Calculated properties

At the HSE06@PBE level, Bi2Mg2Sr (P-3m1) shows a calculated lowest direct bandgap of 1.037 eV.
According to revTPSS, Cu2InScO4 (P2/m) (on the lattice of Cu2InAlO4) has a calculated lowest direct bandgap of 1.704 eV.
According to DFT (PBEsol), K2SbNbO6 (Fm-3m) has a calculated lowest direct bandgap of 2.480 eV.
According to GW (G0W0@PBEsol), GaInCu2O4 (P-3m1) (+2.4% biaxial strain parallel to (0001)) has a calculated lowest direct bandgap of 1.877 eV.
According to GW (G0W0@PBE), ScZn2Se3F (P-6m2) has a calculated lowest direct bandgap of 2.449 eV.
Experiment gives Mo2Se3Te (alloy, P63/mmc) an optical gap of 1.42 eV (1 layer, photoluminescence peak). According to LDA (VWN), Mo2Se3Te (P3m1) has a calculated lowest direct bandgap of 1.122 eV.
At the DFT (PBE) level, SnMg2SiO6 (R3) (ε_[0001] = +1.2%, uniaxial) shows a calculated lowest direct bandgap of 3.460 eV.
According to DFT (PBE), Zn3MgSe4 (P3m1) (+1.5% biaxial strain parallel to (0001)) has a calculated lowest direct bandgap of 1.270 eV.
According to HSE06@PBE, SeBr (Aea2) (under 6 GPa pressure) has a calculated lowest direct bandgap of 1.814 eV.
According to DFT (PBE), AlInPAs (Pmm2) has a calculated lowest direct bandgap of 0.876 eV.
When unstrained PbSe (rocksalt, Fm-3m) is measured, the smallest direct gap is 0.29 eV (300 K, direct). At the DFT (PBE) level, clausthalite (PbSe) (+0.8% biaxial strain parallel to (110)) shows a calculated lowest direct bandgap of 0.284 eV.
In experiments on HgS (P3121), the band gap is 2.0 eV (red form). According to PBE0, wurtzite HgS has a calculated lowest direct bandgap of 1.082 eV.